Calculated properties

GdH3 (P6_3/mmc), +2% biaxial strain in the (0001) plane by r2SCAN → volume 10.4 Å³/atom; vs experimental value: unstrained GdH3 (P-3c1): volume = 10.13 Å³/atom (diffraction)
Ag2SiSe3 (Cc) by PET-OMat-S+D3(BJ) (machine-learned potential) → volume 22.7 Å³/atom
C3H20N4Se10 (Fmm2) by rVV10 → volume 15.7 Å³/atom
Mn2FeAs (F-43m) by PBEsol → volume 11.2 Å³/atom